DFT results

Compound, Symmetry, Case, Theory, Remark, Result, expt.
CaPr₂In₃, #123, -, "Meep, on r2SCAN", -, wire-grid polarisation extinction ratio for 365 nm light 23.8 dB; wire grid polarizer transmission (365 nm) 68 %, -
Ag₂MgSiTe₄, #121, -, DD-r2SCANH with spin-orbit coupling, -, calculated E_gap 1.41 eV, -
Mg₂Zn₃Al, #166, -, G₀W₀@r2SCAN, -, excited-electron lifetime at 2 eV from one-shot GW 10.8 fs; inelastic mean free path of electrons at 2 eV from one-shot GW 13.8 nm; inelastic mean free path of electrons at 5 eV from one-shot GW 3.31 nm; inelastic lifetime τ of 2 eV holes in the G0W0 approximation 10.5 fs; G0W0 hole inelastic mean free path at 2 eV 10.1 nm, -
Li₂O, #62, -, Boltzmann equation in the hybrid HSE06, -, "κC/(κP + κC) at room temperature (phonon BTE, HSE06) 31.00 %; max-to-min anisotropy ratio of the phonon thermal conductivity at room temperature from HSE06 BTE calculations 1.16; lattice contribution to the thermal conductivity at room temperature, minimized over direction (Boltzmann equation, HSE06 hybrid functional) 3.53 W/m-K; avg. phonon linewidth/frequency (300 K, BTE, HSE06) 7.50 %; average lattice thermal conductivity at room temperature (HSE06) 3.84 W/m-K", -
Y2Zr3Si4, P41212, -, DFT-r2SCAN, -, D_calc 5.15 g/cm3; energy above the lowest-energy combination of other phases -27 meV atom⁻¹; cohesive energy 5.83 eV/atom; total DOS at the Fermi energy 0.64 per eV per atom, -
MnTi₂O₆, #12, -, r2SCAN+U, without scattering by spins, "BTE-calculated LTC along the a axis at room temperature using r2SCAN+U 14.22 W/m-K; lattice thermal conductivity along the b axis at room temperature (BTE, r2SCAN+U) 18.83 W/m-K; κL along c at room temperature (r2SCAN+U, phonon BTE) 10.89 W/m-K; largest principal value of the r2SCAN+U BTE lattice thermal conductivity tensor at room temperature 18.83 W/m-K; average lattice thermal conductivity of the isotopically pure crystal at room temperature (BTE, r2SCAN+U) 14.38 W/m-K", -
sulvanite Cu3NbTe4, P-43m, "temperature: 600, carriers: electrons, doping: 19", "AMSET, without screening, in r2SCAN with spin-orbit coupling", -, Seebeck coefficient calculated with AMSET at 600 K and an electron concentration of 10¹⁹ cm⁻³ -504 μV/K, -
Cs₂Ba(TeO₃)₂, #166, -, DFT-r2SCAN, -, modulus of rigidity 11 GPa; tensile modulus 30 GPa, -
(101̄1)-oriented CaMg₂F₆ surface, #162, -, DFT-r2SCAN, -, E_vac − E_VBM 8.66 eV, -
Sr₆ZrO₈, #225, -, DFT-r2SCAN, -, D_calc 4.74 g/cm3; energy above the lowest-energy combination of other phases 19 meV atom⁻¹; cohesive energy 5.76 eV/atom, -
HfNbFe₄, #216, -, "r2SCAN, with independent particles", -, extinction coefficient κ of the film at a wavelength of 248 nm 2.62; refractive index n of the film at 248 nm 1.80, -
LaPd2Al2, P4/nmm, -, DFT-r2SCAN, -, D_calc 6.83 g/cm3; energy above the lowest-energy combination of other phases 0 meV atom⁻¹; cohesive energy 4.75 eV/atom; total DOS at the Fermi energy 0.71 per eV per atom, -
Sr₂Ga₇Ge, #115, -, "r2SCAN, with independent particles", -, extinction coefficient κ of the film at a wavelength of 193 nm 2.13; refractive index n of the film at 193 nm 0.65, -
ordered Ga₀.₂Al₀.₈Sb, #82, -, DFT-r2SCAN, -, D_calc 4.45 g/cm3; energy above the lowest-energy combination of other phases 2 meV atom⁻¹; cohesive energy 3.25 eV/atom, -
Cs₂KMoF₆, #225, wavelength: 165, DFT-HSE06, -, real part of the complex refractive index at 165 nm from HSE06 bands 1.71; birefringence at 165 nm from the HSE06 band structure 0.000, -
MgIn₅S₈, #216, -, DFT-r2SCAN, -, incompressibility 67 GPa, -
Sc₄TiN₅, #139, -, DFT-r2SCAN, -, "superconducting gap variation across the Fermi surface (r2SCAN, SOC-corrected where applicable) 354 %; clean-limit London penetration depth (r2SCAN, with any spin-orbit correction) 65 nm; ξ_clean (r²SCAN, incl. spin-orbit coupling correction, if any) 1003 nm; λ⟨ω²⟩ (r2SCAN, with any SOC correction) 730 meV²; logarithmic moment ω_log of the Eliashberg spectral function at the r2SCAN level, after any spin-orbit correction 34.4 meV", -
V3Si2O8, Pc, -, Boltzmann equation in r2SCAN+U, without scattering by spins, "ratio of maximum to minimum directional lattice thermal conductivity at room temperature from the Boltzmann transport equation with r2SCAN+U 1.04; lowest directional κL at room temperature (r2SCAN+U, phonon BTE) 14.40 W/m-K; isotropically averaged lattice contribution to the thermal conductivity at room temperature (DFT+U, r2SCAN functional) 14.64 W/m-K", -
ordered CdSe₀.₅S₀.₅, #122, -, DD-r2SCANH with spin-orbit coupling, -, calculated E_gap 2.14 eV, -
BaCdAsF, #129, "temperature: 300, mass of: Cd, mass: 65.4", "Boltzmann equation in the hybrid HSE06, with Cd's mass set to 65.4", -, "HSE06 Boltzmann-transport mean phonon thermal conductivity at room temperature with mass substitution on one element 2.98 W/m-K; lattice thermal conductivity along the most conductive direction at room temperature from the Boltzmann transport equation (HSE06, atomic mass of one element changed) 3.43 W/m-K; smallest principal value of the HSE06 BTE lattice thermal conductivity tensor at room temperature with the mass of one element artificially altered 2.07 W/m-K; κph along the most conductive direction divided by κph along the least conductive at room temperature (Peierls–Boltzmann equation, HSE06, one element's mass artificially changed) 1.66; HSE06-BTE mean phonon thermal conductivity κph at room temperature with no isotope disorder and the mass of one element substituted 2.98 W/m-K; average phonon linewidth-to-frequency ratio at room temperature from the HSE06 Boltzmann transport equation with the mass of one element altered 2.76 %", -
alpha-ZrSi, Pnma, (211) surface, DFT-r2SCAN, -, surface energy 1.81 J m⁻², -
ordered Ge₀.₅Si₀.₅O₂, #82, -, DFT-r2SCAN, -, "lattice thermal conductivity along the a axis at room temperature from the Boltzmann transport equation with r2SCAN 13.17 W/m-K; b-axis lattice thermal conductivity at room temperature from the Boltzmann transport equation with r2SCAN 13.17 W/m-K; phonon thermal conductivity along the c axis at room temperature from r2SCAN Boltzmann transport calculations 8.99 W/m-K; phonon mean free path at which the normalized cumulative κL reaches 0.5 (BTE with r2SCAN, T = 300 K) 20.0 nm; κL (avg., isotopically pure, 300 K, r2SCAN-BTE) 11.88 W/m-K; proportion of heat-carrying phonon scattering due to four-phonon interactions in an r2SCAN BTE calculation at room temperature 40.0 %", -
CaZnBi2, I4/mmm, -, DFT-r2SCAN, -, modulus of rigidity 19 GPa; tensile modulus 48 GPa, -
cinnabar-type HgSe, #154, -, HSE06+D3, -, E_f -0.28 eV/atom, "HgSe (F-43m): formation enthalpy -46 kJ/mol (298 K, thermochemical tables)"